Formula  Symmetry  System  Functional  Result  measured
MnP-type CrP  Pnma  -  SevenNet-0 (machine-learned potential)  mean atomic volume 12.2 Å³ per atom  volume 12.47 Å³/atom (diffraction)
HfSi2N4  R3m  -2% (11-20) biaxial strain  DFT (PBEsol)  effective mass of electrons 0.50 m_e  -
Fe3Co2Mn intermetallic  P-3m1  in the unit cell of Fe3Co2Pt  DFT (PBE)  electronic DOS in a window of about ±0.2 eV centered on the Fermi energy 0.733 states/eV per atom; spin polarisation near the Fermi level 1.67 %; maximum spin magnetic moment on a single atom 2.731 Bohr magnetons  -
hafnium titanium niobium nitride Hf2Ti3NbN6  C2/m  -  PET-MAD-S 1.6 (machine-learned potential)  mean atomic volume 10.5 Å³ per atom  -